Computed values

AgCoF11Hf2 [C2/m] by PBE+U -> largest local magnetic moment (spin contribution) 2.820 μ_B
ordered In0.5Al0.5Sb [R3m] by HSE06@PBE (remark: doubtful: differences from other cells or methods may come from unequal k-meshes, smearings or other settings) -> calculated band gap Eg 1.09 eV
M-type LuTaO4 [C2/c] by WC -> mean atomic volume 11.7 Å3/atom; vs lab value: LuTaO4 (P2/c): volume = 11.92 Å³/atom (diffraction)
AlB5N6 [Amm2], under 4 GPa pressure by GFN1-xTB (tight binding) -> mean atomic volume 9.1 Å3/atom